First-principles data

Compound	Symmetry	Case	experiment	Functional	Remark	Volume [Å³ per atom]
ordered Ge₀.₅Si₀.₅O₂	C222₁	+3% biaxial strain parallel to (001)	-	DFT (PBEsol)	-	15
rhombohedral KNbO₃	-	-	KNbO3 (P4mm): volume 12.98 Å³/atom (diffraction)	CHGNet 0.3.0 (machine-learned potential)	-	14
Nb₂O₅	Pmmn	-2% biaxial strain parallel to (010)	unstrained Nb2O5 (C2/c): volume 11.91 Å³/atom (diffraction)	DFT (PBEsol)	-	14
ZrTiO4	P-4m2	-	-	DFT (PBE)	-	11
CeTe	Fm3̄m	-	volume 31.95 Å³/atom (diffraction)	SCAN	doubtful: the cell isn't fully relaxed	32
BiSn	I4̄m2	+3.6% biaxial strain parallel to (100)	-	DFT (PBEsol)	-	30
Cu₃GaIn₂O₆	P3̄m1	-	-	DFT (PBEsol)	-	13
ordered ZnSe₀.₂₅S₀.₇₅	P4̄3m	P = 10 GPa	-	DFT (LDA)	-	18
SrAg4PSb	R3m	-1% biaxial strain in the (0001) plane	-	PET-OMat-S (machine-learned potential)	-	22
ordered Mg₀.₂₅Zn₀.₇₅O	Pm	-	-	DFT (r2SCAN)	-	12
AlRh₄SbZr₂	R3̄m	-	-	MACE-MPA-0 (machine-learned potential)	-	17
BiKMg	P4/nmm	-	-	PW91	-	35
zinc-blende Si₀.₅Ge₀.₅	F4̄3m	-0.5% biaxial strain parallel to (001)	-	DFT (PBE)	-	22
GeRu	P6₃/mmc	-	-	PET-OMat-S (machine-learned potential)	-	19
BaO₆PbSnTi	F4̄3m	uniaxial [001] strain of +2.4%	-	DFT (PBE)	-	14
Sn	Imma	-	Sn (I41/amd): volume 27.05 Å³/atom (diffraction)	GFN1-xTB (tight binding)	doubtful	22